## Sr2AgO2Br in R-3m
r2SCAN results
volume: 23.3 Å³ per atom

## Hg2SnSiAs4 in I-4, +2% biaxial strain in the (001) plane
r²SCAN+rVV10 results
volume: 26.2 Å³ per atom

## cubic spinel cadmium indate, +2% (110) biaxial strain
PET-OMat-S (machine-learned potential) results
volume: 14.8 Å³ per atom
lab value: unstrained CdIn2O4 (Fd-3m): volume = 13.75 Å³/atom (diffraction)

## Y3FeSb in Pm-3m
PET-OMat-S (machine-learned potential) results
volume: 26.6 Å³ per atom

## AgAl in P4/nmm
GAM results
remark: doubtful: it relaxed to a cell whose proportions differ from the given one's by over 8%
volume: 16.9 Å³ per atom
lab value: AgAl (R-3m): volume = 17.18 Å³/atom (diffraction)

## RbMg4P2Bi in R-3m
PBEsol results
volume: 26.6 Å³ per atom

## MoCo in P4/mmm, -1% (001) biaxial strain
HSE06 results
volume: 12.3 Å³ per atom

## Mo3Rh in Immm
LDA results
volume: 14.7 Å³ per atom

## In5GaN6 in P2/m
MACE-MPA-0 (machine-learned potential) results
volume: 12.4 Å³ per atom

## ordered In0.2Al0.8Sb in I-4m2, -2.4% (001) biaxial strain
r2SCAN results
volume: 29.7 Å³ per atom

## cubic zinc sulphide, [110] axis strained uniaxially by +2%
PBEsol results
volume: 19.4 Å³ per atom
lab value: unstrained ZnS (F-43m): volume = 19.09 Å³/atom (diffraction)

## Zn3HgW2O8 in P1, [001] axis strained uniaxially by -1.2%
PBEsol results
volume: 13.7 Å³ per atom

## Ba3W2O9 in R-3m
PET-MAD-S 1.6+D3(BJ) (machine-learned potential) results
volume: 14.0 Å³ per atom
lab value: Ba3W2O9 (R-3c): volume = 14.80 Å³/atom (diffraction)

## BaPdCuGa in R3m
PBEsol results
volume: 22.6 Å³ per atom

## TiCuZnIn in F-43m
PBEsol results
volume: 15.4 Å³ per atom

## Ga6P3AsSb2 in P3m1
PBEsol results
volume: 23.2 Å³ per atom

## Mg2Sc2MoWO8 in C2/m
HSE06 results
remark: not the ground state; doubtful: the cells may be in different spin or electronic states, so their differences needn't come from the stated change
volume: 11.7 Å³ per atom

## tetragonal SiS2 in I-42d
AM05 results
volume: 22.2 Å³ per atom
lab value: volume = 21.34 Å³/atom (diffraction)

## Pt7Cu in Fm-3m
HSE06 results
volume: 14.8 Å³ per atom
lab value: volume = 14.77 Å³/atom (diffraction)

## HfWS2Te2 in P3m1
LDA results
volume: 22.2 Å³ per atom

## V3Ir5 in Amm2
HSE06 results
volume: 13.5 Å³ per atom

## Ba2SeH2 in P-3m1, under 2 GPa pressure
mBEEF results
volume: 26.5 Å³ per atom

## Cd3Mg2SeTe4 in I-4m2, under 4 GPa pressure
r2SCAN results
volume: 30.4 Å³ per atom

## Pt2Zn2Sn in P-3m1
r²SCAN+SOC results
volume: 17.7 Å³ per atom